## RuSi2 [P4/mmm]
PBEsol results
Θ_D (elastic): 555.5 K

## Ba2In5Al3 [P-4m2], at 1.5 GPa
mTASK results
remark: doubtful
density of states within about 0.2 eV of the Fermi energy: 0.215 states/eV per atom

## La2Cr2C3 [C2/m]
PBEsol results
formation energy per atom: -0.22 eV per atom

## rhombohedral Bi1 Cs3 Cu1 Rb2 Sb1 [R3m], at 6 gigapascals
r2SCAN results
hole effective mass m_h* harmonically averaged over directions: 0.926 m_e

## Sr2UCu2S5 [C2/m], +2% uniaxial strain along [001]
LDA results
highest spin moment of any atom: 1.723 μ_B

## Pb6GeSi5 [P3m1]
HSE06 results
calculated electronic band gap: 0.00 eV

## orthorhombic Sb3 Sc3 Te1 Y1 [Immm], Immm configuration, 42% heteroatomic pairs
r2SCAN results
density of states within about 0.4 eV of the Fermi energy: 0.342 states/eV per atom
ΔE relative to the Amm2 configuration: -0.050 meV per atom

## tetragonal Ba2 O2 Se2 Zr1 [I4/mmm]
PBEsol results
elastic stiffness coefficient c13: 23.40 GPa
elastic stiffness coefficient c33: 103.6 GPa
elastic stiffness coefficient c44: 24.96 GPa
ν_H: 0.255
polycrystalline P-wave velocity: 4.620 km s⁻¹
transverse wave speed c_T in a polycrystalline solid: 2.649 km s⁻¹

## Sc2PdGa2 [P4/mbm]
PBEsol results
volume: 17.6 Å³ per atom

## tetragonal Au3 V1 [I4/mmm]
MACE-MPA-0 (machine-learned potential) results
remark: not the ground state
elastic stiffness coefficient c44: 58.81 GPa
ν_H: 0.374
polycrystalline P-wave velocity: 3.471 km s⁻¹
transverse wave speed c_T in a polycrystalline solid: 1.555 km s⁻¹
Θ_D (elastic): 202.4 K

## trigonal Au2 Co1 Sn2 [P3m1]
PBEsol results
formation energy per atom: -0.02 eV per atom

## face-centered cubic Pd, biaxially strained by -1.5% in the (111) plane
GFN1-xTB (tight binding) results
energy difference ΔE with respect to the unstrained lattice: 1.113 meV per atom
average of the two in-plane principal stresses (tension taken as positive): -1.181 GPa

## triclinic ordered Cs2SeTe0.5S1.5 [P1], P1 configuration, 75% heteroatomic pairs
LC-ωPBE results
remark: doubtful: a label or description may not fit the structure that was computed
calculated electronic band gap: 6.88 eV

## Gd3Sn7 [Cmmm]
HSEsol results
calculated electronic band gap: 0.00 eV

## Li5IrO4 [C2/m]
LDA results
density of states within about 0.2 eV of the Fermi energy: 0.471 states/eV per atom
spin polarization around the Fermi energy: -86.83 %
highest spin moment of any atom: 1.171 μ_B

## tetragonal Al6 Co1 La1 [P4/mmm]
HSE03 results
calculated electronic band gap: 0.00 eV

## monoclinic As1 In8 N4 P2 Sb1 [Cm]
PBEsol results
density of states within about 0.4 eV of the Fermi energy: 0.137 states/eV per atom

## monoclinic C4H9NO4Se [Pc]
PBEsol+D3 results
calculated electronic band gap: 3.84 eV

## Co3PdTe8 [C2/m], -0.8% uniaxial strain along [010]
r2SCAN results
density of states within about 0.4 eV of the Fermi energy: 0.454 states/eV per atom
energy difference ΔE with respect to the unstrained lattice: 0.360 meV per atom
σ (uniaxial, tension positive): -0.653 GPa

## Y3ScO6 [R-3]
MACE-MPA-0 (machine-learned potential) results
elastic stiffness coefficient c44: 63.72 GPa
ν_H: 0.303
polycrystalline P-wave velocity: 6.933 km s⁻¹
transverse wave speed c_T in a polycrystalline solid: 3.684 km s⁻¹
Θ_D (elastic): 502.6 K

## orthorhombic Ba2 Mn1 Se4 [Fmmm]
MACE-MPA-0 (machine-learned potential) results
remark: not the ground state
formation energy per atom: -1.34 eV per atom

## tetragonal Ni8 V1 [I4/mmm]
MVS results
remark: doubtful
density of states within about 0.2 eV of the Fermi energy: 1.020 states/eV per atom
spin polarization around the Fermi energy: -68.86 %
highest spin moment of any atom: 0.751 μ_B

## IrCuO4 [I41md]
HSE06 results
calculated electronic band gap: 0.00 eV

## CsPdO6Br [P312], on the lattice of CsPdO6I
r2SCAN results
incompressibility: 43 GPa

## trigonal Ge1 Mn2 Rh3 [P-3m1], at 6 gigapascals
LDA results
density of states within about 0.2 eV of the Fermi energy: 0.378 states/eV per atom
spin polarization around the Fermi energy: 26.18 %
highest spin moment of any atom: 3.456 μ_B

## Cs2CaSnO4 [P-1], P-1 order
r2SCAN results
formation energy per atom: -2.03 eV per atom

## cubic Co2 Ga1 Zr1 [Fm-3m], constrained to the ZrPd2Ga lattice
PBEsol results
magnetic moment per atom: 0.26 μB/atom

## hexagonal Al1 Ge1 Sr1 [P-6m2]
PET-OMAD-S (machine-learned potential) results
remark: without LO-TO splitting
maximum zone-center phonon frequency (no LO-TO splitting): 356 1/cm

## Ti3TaC2N2 [R-3m], +1.5% biaxial strain in the (10-10) plane
GFN1-xTB (tight binding) results
energy difference ΔE with respect to the unstrained lattice: 5.727 meV per atom
average of the two in-plane principal stresses (tension taken as positive): 6.344 GPa

## AgLiZnGeTe4 [I-4]
LDA results
remark: doubtful: it includes the strain energy of another functional's geometry
formation energy per atom: -0.19 eV per atom

## β-H2NiO2
LDA results
highest spin moment of any atom: 1.555 μ_B
measured: ordered moment = 2 μB (beta, brucite type, powder, for Ni, neutron diffraction)

## PbTiAs2O8 [C2/m], +1.5% biaxial strain in the (010) plane
GLLB-SC results
calculated direct band gap: 4.581 eV